First-principles data

With MACE-MPA-0 (machine-learned potential), we obtain for ordered ZnGa<sub>0.25</sub>Al<sub>1.75</sub> (space group R3m) a heat of formation of 0.06 eV atom⁻¹.
Calculations on Ge<sub>3</sub>C (space group P2/m) with DFT-PBE yield a theoretical density of 5.218 g/cc, a nearest-neighbor distance averaged over all atoms of 2.035 Å, a unit cell dimension a of 6.067 Å, a unit cell dimension b of 3.661 Å, a c lattice constant of 6.590 Å and a lattice angle β of the conventional cell of 90.60 degrees.
Experiment gives unstrained SiC (2H, P63mc) a band gap of 3.2 eV. With GW (G₀W₀@LDA), we obtain for wurtzite SiC (uniaxially strained by -3% along [1-100], zero transverse strain) a calculated bandgap of 2.91 eV.
With DFT-PBEsol, we obtain for VCoSi (space group Pnma) (+3% (001) biaxial strain) a maximum distance from Co to its first-shell neighbors of 2.289 Å and an out-of-plane strain normal to (001) of -2.128 %.
With DFT-PBE, we obtain for ordered Sc<sub>0.875</sub>In<sub>0.125</sub>N (space group Cmmm) (remark: doubtful: the gap is so narrow that the bands may be inverted) a hole effective mass m<sub>h</sub>* harmonically averaged over directions of 0.379 m0.
With SevenNet-l3i5 (machine-learned potential), we obtain for KScAg<sub>4</sub>O<sub>4</sub> (space group I-4m2) (under 20 GPa) a V/N of 13.4 Å^3/atom.
With DFT-PBE, we obtain for CoCu (space group P-6m2) ((10-10) biaxial strain, ε<sub>∥</sub> = +1.6%, ε<sub>⊥</sub> = 0) a net magnetization of 0.80 Bohr magnetons per atom.
Calculations on ordered Si<sub>3.5</sub>Ge<sub>0.5</sub>C<sub>3</sub> (space group Cm) with GFN1-xTB (tight binding) yield a DOS within ~0.4 eV of E<sub>F</sub> of 0.119 states/eV per atom.
With LAK, we obtain for LaTiCoAu (space group Amm2) a DOS within ~0.2 eV of E<sub>F</sub> of 0.892 states/eV per atom and a ⟨v<sub>F</sub>⟩ of 2.713 10⁵ m/s.
With HSE06@PBE, we obtain for a sheet of ZrSeS an ionisation energy of 6.46 eV.
With DFT-PBE, we obtain for ordered Ga<sub>0.8</sub>Al<sub>0.2</sub>N (space group C2/m) a theoretical density of 6.576 g/cc, a nearest-neighbor distance averaged over all atoms of 2.095 Å, a unit cell dimension a of 9.930 Å, a unit cell dimension b of 2.993 Å, a c lattice constant of 7.337 Å and a lattice angle β of the conventional cell of 119.5 degrees.
Calculations on NiCuIn<sub>4</sub> (space group I422) with DFT-PBE (remark: doubtful: the k-mesh, or the interpolation on it, may be too coarse) yield a DOS within ~0.2 eV of E<sub>F</sub> of 0.473 states/eV per atom.
Calculations on InGaAlSb<sub>3</sub> (space group P3m1) with MACE-MPA-0 (machine-learned potential) yield a second-order elastic constant C<sub>44</sub> of 18.92 GPa, a VRH Poisson's ratio of 0.294, an empirical Vickers hardness estimate of 3.335 GPa, a longitudinal sound speed in the polycrystalline material of 3.882 km s⁻¹, an isotropic aggregate V<sub>S</sub> of 2.098 km s⁻¹ and a θ<sub>D</sub> from elastic constants of 220.0 K.
Calculations on Hf<sub>3</sub>Nb<sub>3</sub>C<sub>2</sub>N<sub>4</sub> (space group C2/m) (ordered, space group C2/m, 50% unlike pairs) with DFT-r2SCAN yield a V/N of 11.4 Å^3/atom.
Calculations on ordered Ba<sub>0.5</sub>Sr<sub>0.5</sub>TiO<sub>3</sub> (space group Amm2) ((001) biaxial strain, ε<sub>∥</sub> = +4.5%, ε<sub>⊥</sub> = 0) with rigid-ion Morse (force field) (remark: doubtful) yield a strain energy E<sub>s</sub> of 55.72 meV atom⁻¹ and a mean biaxial stress (tension positive) of 14.29 GPa.
With DFT-PBE, we obtain for Ba<sub>2</sub>BiNbO<sub>6</sub> (space group P4/mmm) a V/N of 16.2 Å^3/atom.
With CHGNet 0.3.0+D3(BJ) (machine-learned potential), we obtain for InS (space group C2/m) (remark: doubtful: it relaxed to a cell whose proportions differ from the given one's by over 8%) a minimum optical phonon frequency ω<sub>min</sub> at the Γ point (imaginary modes negative) of 29.85 1/cm.
With DFT-PBE, we obtain for La2Pd7Ni2Sb3 (space group Cmcm) a heat of formation of -0.64 eV atom⁻¹.
With PET-MAD-S 1.6 (machine-learned potential), we obtain for Sn<sub>3</sub>PbSi (space group R3m) a G<sub>H</sub> of 19.08 GPa, a Hill Young's modulus E<sub>H</sub> of 49.82 GPa, a second-order elastic constant C<sub>11</sub> of 70.02 GPa, a second-order elastic constant C<sub>12</sub> of 30.17 GPa, a second-order elastic constant C<sub>13</sub> of 26.47 GPa and a second-order elastic constant C<sub>33</sub> of 77.70 GPa.
With DFT-PBE, we obtain for Ni<sub>3</sub>Zn<sub>2</sub>Al (space group P4/mmm) (uniaxial strain ∥ [110]: -1.2%) a unit cell dimension a of 2.756 Å, a c lattice constant of 9.563 Å, a theoretical density of 7.631 g/cc, a nearest-neighbor distance averaged over all atoms of 2.496 Å, a shortest Al–X distance (X in the first shell) of 2.472 Å and a maximum distance from Al to its first-shell neighbors of 2.756 Å.
With DFT-PBE, we obtain for HgIn<sub>2</sub>Se<sub>4</sub> (space group I-4) (+0.75% (001) biaxial strain) an out-of-plane strain normal to (001) of -0.777 %.
Calculations on CsPbI<sub>3</sub> (space group Pm-3m) (cell parameters taken from CsPbBr<sub>3</sub>) with r2SCAN+D3(BJ) yield a second-order elastic constant C<sub>44</sub> of 5.41 GPa and a VRH Poisson's ratio of 0.343.
With DFT-PBEsol, we obtain for Cd2BeSe3 (space group P3m1) a conduction-band effective mass of 0.10 m0.
With DFT-r2SCAN, we obtain for InAl2Sb2As (space group Imm2) a calculated bandgap of 1.24 eV.
With DFT-PBEsol, we obtain for GaBP<sub>2</sub> (space group P3m1) a V/N of 15.6 Å^3/atom.
Calculations on ordered PdGe<sub>0.5</sub>Si<sub>0.5</sub> (space group Pm) with PET-OMat-S (machine-learned potential) yield a G<sub>H</sub> of 40.60 GPa and a Hill Young's modulus E<sub>H</sub> of 110.2 GPa.
With DFT-r2SCAN, we obtain for Zr<sub>4</sub>Al<sub>3</sub>C<sub>6</sub> (space group P6<sub>3</sub>/mmc) (under 5 GPa) a unit cell dimension a of 3.324 Å, a c lattice constant of 32.76 Å, a theoretical density of 5.487 g/cc, a nearest-neighbor distance averaged over all atoms of 2.153 Å, a shortest C–X distance (X in the first shell) of 1.919 Å and a maximum distance from C to its first-shell neighbors of 2.382 Å.
Experiment gives NiSi (Pnma) a highest zone-centre phonon of 398 cm⁻¹ (film, Raman scattering at room temperature). Calculations on NiSi (space group Pmmn) (uniaxial strain ∥ [010]: -2.4%) with DFT-PBEsol (remark: without LO-TO splitting) yield a highest phonon wavenumber at q = 0 (without LO–TO splitting) of 416 1/cm.
With WC, we obtain for Mo<sub>4</sub>AlS<sub>8</sub> (space group F-43m) (under 4.5 GPa) a DOS within ~0.4 eV of E<sub>F</sub> of 0.508 states/eV per atom.
Calculations on NaAgAl<sub>2</sub>S<sub>4</sub> (space group C2/m) (under 1 GPa) with DFT-PBEsol yield a conduction-band effective mass of 0.45 m0.
With DFT-PBEsol, we obtain for Co8GeSi7 (space group Pm) a net magnetization of 0.00 Bohr magnetons per atom.
With SevenNet-0 (machine-learned potential), we obtain for ordered Hf<sub>0.75</sub>Zr<sub>0.25</sub>N (space group Cmmm) a heat of formation of -1.77 eV atom⁻¹.